hexagonal SnYZn (space group P63mc, no. 186) (constrained to the YAuSn lattice) was studied in GGA-PBEsol, where its near-Fermi-level density of states (DOS, window half-width ≈ 0.2 eV) equals 0.483 states/eV per atom, its direction-averaged Drude plasma frequency equals 4.158 eV, its ħω_p,ab equals 3.863 eV, its Drude ħω_p (c-axis component) equals 4.693 eV, its direction-averaged ρλ equals 16.51 10⁻¹⁶ Ω m² and its ρλ perpendicular to the c-axis equals 19.39 10⁻¹⁶ Ω m².
Within GGA-PBEsol, Hf2RuC (space group P63/mmc) (remark: without LO-TO splitting) is found to have a maximum zone-center phonon frequency (no LO-TO splitting) of 545 cm^-1.
Within GGA-PBEsol, cubic NiSi2 (space group Fm-3m, no. 225) (ε_[001] = -1.5%, uniaxial) is found to have a ρλ perpendicular to the c-axis of 12.60 10⁻¹⁶ Ω m², a ρ_0 × λ (∥ c) of 13.90 10⁻¹⁶ Ω m², an E_strain of 0.704 meV atom⁻¹ and a longitudinal stress in uniaxial tension (+) or compression (−) of -1.092 GPa.
tetragonal CHfNTa (space group P4/mmm, no. 123) was studied in GGA-PBEsol (remark: without LO-TO splitting), where its maximum zone-center phonon frequency (no LO-TO splitting) equals 616 cm^-1.
Within PET-MAD-S 1.6 (machine-learned potential), layered LiCoO2 (space group R-3m) (at 6 GPa) is found to have a cell volume per atom of 8 Å^3/atom. In experiments on LiCoO2 (R-3m) at ambient pressure, the volume is 8.04 Å³/atom (298 K, diffraction).
Within PET-OMAD-S (machine-learned potential), tetragonal CaO4W is found to have a modulus of rigidity (Hill average) of 28.32 GPa, a Young's modulus (Voigt–Reuss–Hill average) of 76.15 GPa, a C11 of 142.2 GPa, a C12 of 69.52 GPa, a C13 of 47.09 GPa and a C33 of 127.9 GPa. In experiments on CaO4W (I41/a), the shear modulus is 37.18 GPa (tetragonal, 295 K, Hill average of measured adiabatic single-crystal elastic constants), the Young's modulus is 96 GPa, the C11 is 143 GPa (single crystal, 293 K), the C12 is 65.9 GPa (4.2 K, ultrasound velocities), the C13 is 39.2 GPa (tetragonal, single crystal, 298 K) and the C33 is 130.18 GPa (single crystal).
tetragonal Ag2AlCu (space group I-4m2, no. 119) was studied in PET-MAD-S 1.6 (machine-learned potential), where its cell volume per atom equals 15 Å^3/atom.
Within optB88-vdW, stannite Cu2GeS4Zn (remark: doubtful: the gap is so narrow that the bands may be crossed or inverted) is found to have a calculated energy band gap of 0.1 eV. Experiment gives Cu2GeS4Zn (I-42m) a band gap of 2.25 eV (stannite, 300 K, direct).
Within GGA-PBE, tetragonal CdF4Pb (space group P4/mmm, no. 123) is found to have a directionally averaged hole effective mass (harmonic mean) of 2.382 m₀.
antifluorite Mg2Si was studied in PET-MAD-S 1.6 (machine-learned potential), where its directionally averaged lattice thermal conductivity κ_L at room temperature equals 11.32 W/m·K and its average lattice thermal conductivity of the isotopically pure crystal at room temperature equals 12.19 W/m·K. Experimentally, it has a thermal conductivity of 7.9 W/(m K) (300 K).
rhombohedral NaSe2Y (space group R-3m, no. 166) (-0.8% equibiaxial strain in (0001)) was studied in GGA-PBEsol, where its lattice parameter along the a axis equals 4.053 angstrom, its cell parameter along the c axis equals 20.82 angstrom, its ρ_calc equals 4.538 g/cm³, its avg. NN distance r_NN equals 2.876 angstrom, its shortest Se nearest-neighbour distance equals 2.837 angstrom and its maximum distance from Se to its first-shell neighbors equals 2.993 angstrom. As measured, unstrained NaSe2Y (NaFeO2 type, R-3m) has a = 4.118, c = 20.82 Å.
trigonal C2NbSi (space group P3m1, no. 156) was studied in r²SCAN (remark: without LO-TO splitting), where its maximum zone-center phonon frequency (no LO-TO splitting) equals 725 cm^-1.
rhombohedral LaNaS2 (space group R-3m, no. 166) was studied in GGA-PBEsol, where its cell volume per atom equals 25 Å^3/atom.
VNbCN (space group P3m1) was studied in GGA-PBE, where its ΔE_f equals -0.7 eV atom⁻¹.
Within HSE, TeZn (ε_[111] = +1%, uniaxial) is found to have a calculated energy band gap of 2.2 eV. Experimentally, unstrained TeZn (zincblende, F-43m) has a band gap of 2.3 eV.
zinc-blende InP (space group F-43m) (+1.5% biaxial strain in the (001) plane, other dimensions held) was studied in GGA-PBEsol, where its avg. NN distance r_NN equals 2.571 angstrom, its shortest In nearest-neighbour distance equals 2.571 angstrom and its maximum distance from In to its first-shell neighbors equals 2.571 angstrom.